HSE06+SOC run on monoclinic SrCa₅S₆ (strontium calcium sulfide) (space group No. 12), electrons in the conduction band finished: thermopower S with 1e+18 carriers/cm³ at 300 K = -495 μV/K, thermopower S with 1e+19 carriers/cm³ at 300 K = -300 μV/K, thermopower S with 1e+20 carriers/cm³ at 300 K = -125 μV/K, thermopower S with 1e+21 carriers/cm³ at 300 K = -28 μV/K
r2SCAN+SOC run on monoclinic HfTi₂Ni₄As₄ (hafnium titanium nickel arsenide) (space group No. 6) (remark: The undoped crystal's own electrons and holes change the coefficient by 10 μV/K or more up to 10²⁰ per cm³ at 300 K, up to 10²¹ at 600 K and up to 10²¹ at 900 K, and the second set's often at heavier doping and lower temperature too. Those values, of which some even have their sign reversed, hang on the overlap, and on giving electrons and holes the same relaxation time. r2SCAN can close a real gap. HSE06 gives these bands no gap) finished: relaxation-time-normalized conductivity at 300 K (undoped, third-highest principal value) = 9.4 ×10¹⁸ per Ω m s, relaxation-time-normalized conductivity at 600 K (undoped, third-highest principal value) = 12 ×10¹⁸ per Ω m s, relaxation-time-normalized conductivity at 900 K (undoped, third-highest principal value) = 14 ×10¹⁸ per Ω m s
r2SCAN run on Ga2GeO4F2 (space group Pnma) finished: static dielectric constant κ = 8.2
HSE06+SOC run on trigonal SrIr₂P₂ (strontium iridium phosphide) (space group No. 154), electrons in the conduction band finished: thermopower S with 1e+18 carriers/cm³ at 900 K = -76 μV/K, thermopower S with 1e+19 carriers/cm³ at 900 K = -149 μV/K, thermopower S with 1e+20 carriers/cm³ at 900 K = -308 μV/K, thermopower S with 1e+21 carriers/cm³ at 900 K = -154 μV/K
r2SCAN+SOC run on rhombohedral CuGaTeSe (space group No. 160), holes in the valence band (remark: The undoped crystal's own electrons and holes change the coefficient by 10 μV/K or more up to 10²⁰ per cm³ at 300 K, up to 10²¹ at 600 K and up to 10²¹ at 900 K, and the second set's often at heavier doping and lower temperature too. Those values, of which some even have their sign reversed, hang on the overlap, and on giving electrons and holes the same relaxation time. r2SCAN can close a real gap. HSE06 gives these bands no gap) finished: max. power factor/τ (T = 300 K) = 2.4 ×10¹⁰ W/(m K² s), max. power factor/τ (T = 600 K) = 1.8 ×10¹⁰ W/(m K² s), max. power factor/τ (T = 900 K) = 0.29 ×10¹⁰ W/(m K² s)
r2SCAN+rVV10 run on NbS2Cl2 (space group C2/m), at 300 K finished: heat-carrier mean free path (median) = 51 nm, median heat-carrier speed = 3.0 km s⁻¹, median phonon lifetime (heat-carrying modes) = 15 ps
r2SCAN run on EuCuTeF (space group P4/nmm) finished: mean atomic volume = 20.2 Å³/atom
r2SCAN+rVV10 run on LaY3Se6 (space group P21/m), at 600 K finished: heat-carrier mean free path (median) = 10 nm, median heat-carrier speed = 2.1 km s⁻¹, median phonon lifetime (heat-carrying modes) = 5.1 ps
r2SCAN run on diamond-cubic germanium finished: temperature derivative of the conduction band minimum energy at 300 K without thermal expansion = -0.07 meV/K, conduction band edge shift due to zero-point motion in a fixed cell = -7 meV, fixed-lattice ΔE_CBM(300 K) = -24 meV
r2SCAN run on monoclinic sodium zinc orthosilicate (space group No. 7), T/K = 600 finished: lattice contribution to the thermal conductivity parallel to a = 2.6 W/mK, LTC along the b-axis = 2.2 W/mK, lattice thermal conductivity along [001] = 2.9 W/mK
r2SCAN+SOC run on triclinic C₁₂H₂₄MgO₂ (space group No. 2), electrons in the conduction band finished: max. power factor/τ (T = 300 K) = 8.1 ×10¹⁰ W/(m K² s), max. power factor/τ (T = 600 K) = 11 ×10¹⁰ W/(m K² s), max. power factor/τ (T = 900 K) = 12 ×10¹⁰ W/(m K² s)
PBEsol+SOC run on C40 TaSi2 (space group P6422) finished: plasma frequency along the a axis = 3.2 eV, ħω_p,c = 4.0 eV; vs experiment: plasma energy = 2.6 eV (Drude fit to optical constants), plasma energy = 2.6 eV (optical)
r2SCAN run on tetragonal CsLaNb₂O₇ (cesium lanthanum niobium oxide) (space group No. 123) finished: wavenumber ν̃ of the most intense IR line = 160 cm^-1, absolute infrared intensity of the most intense band = 4244 km/mol, total IR intensity = 14967 km/mol, max. polar LO freq. = 926 cm^-1
r2SCAN+U run on Sr2Ni(SeO3)3 (space group P-1) finished: root-mean-square displacement of Sr along one axis at 0 K = 0.043 angstrom, root-mean-square displacement of Ni along one axis at 0 K = 0.043 angstrom, root-mean-square displacement of Se along one axis at 0 K = 0.040 angstrom, root-mean-square displacement of O along one axis at 0 K = 0.065 angstrom
r2SCAN+rVV10 run on TiSnS3 (space group Pnma) finished: Ti-projected ⟨ω_ph⟩ = 186 cm^-1, Sn-projected ⟨ω_ph⟩ = 87 cm^-1, S-projected ⟨ω_ph⟩ = 240 cm^-1
r2SCAN+U run on rhombohedral BiMgCo₃O₈ (bismuth magnesium cobalt oxide) (space group No. 166) finished: 298 K rms displacement ⟨u_c²⟩^(1/2) of oxygen atoms = 0.071 angstrom, rms displacement of O perpendicular to c at 298 K = 0.065 angstrom